First-principles data

When LaRhSe3 (space group No. 62) is calculated with r2SCAN, the compression modulus is 85 GPa. When LaTaO4 (space group P21) is calculated with r2SCAN, the V/N is 14 Å³ per atom. When LaTaO4 (Cmc21) is measured, the volume is 13.72 Å³/atom (diffraction). When VNi5Ge3 (space group No. 193) is calculated with r2SCAN, the maximum on-site magnetic moment is 1.52 μB, the J_s is 0.00 T, the spin polarization ratio at the Fermi energy (absolute value) is 0.00 % and the energy change from FM to the most stable non-FM ordering is -138 meV per magnetic atom. When the (100) surface of Ta26C27 (space group Fm-3m) is calculated with r2SCAN, the electron work function is 3.7 eV.